formula & space group & case & observed & theory & volume [Å³ per atom] \\
\hline
W3CrO12 & Cm & at 15 GPa & - & rev-vdW-DF2 & 12.6 \\
PdCu5 & P-62m, #189 & - & - & BLYP & 13.1 \\
MoTaS2Se2 & P-6m2, #187 & -1.6% biaxial strain parallel to (0001) & - & rev-vdW-DF2 & 19.4 \\
CaYAg2Ga4 & Amm2, #38 & - & - & r2SCAN & 19.6 \\
K2NiF4-type Sr2TiO4 & - & +3% uniaxial deformation along [110] & unstrained Sr2TiO4 (I4/mmm): volume 13.58 Å³/atom (diffraction) & PET-OMat-S (machine-learned potential) & 14.2 \\
Pb4SbAsBr2 & I-4m2 & +3% biaxial strain in the (001) plane & - & PBEsol & 32.7 \\
ZnTe & R-3m, #166 & - & ZnTe (F-43m): volume 28.22 Å³/atom (diffraction) & HSE06+D3(BJ) & 26.3 \\
Pd5ZnBi & P4/mmm, #123 & - & - & PET-MAD-S 1.6 (machine-learned potential) & 17.1 \\
marcasite RhN2 & - & +0.8% uniaxial deformation along [010] & - & r2SCAN & 9.2 \\
LaPtAuPb2 & P4/nmm & - & - & MS-PBEl & 25.0 \\
C9H9NO2 & P-1 & +1.2% biaxial strain in the (001) plane & unstrained C9H9NO2 (P-1): volume 9.20 Å³/atom (150 K, diffraction) & r2SCAN+D3(BJ) & 8.9 \\
Rb2BaZn2S4 & P-1, #2 & P-1 chemical order, 50% hetero-pairs & - & PBEsol & 27.3 \\
Ba4Pt & Pm-3m, #221 & +1.5% biaxial strain parallel to (001) & - & r2SCAN & 52.9 \\
Hf2ZrSnS8 & C2/m & - & - & SevenNet-l3i5+D3(BJ) (machine-learned potential) & 22.0 \\
Na5CoSeO2 & P4/mmm & - & - & PBEsol & 19.1 \\
C4H4GaI3N2 & P-1, #2 & - & volume 19.56 Å³/atom (123 K, diffraction) & r2SCAN+rVV10 & 19.1 \\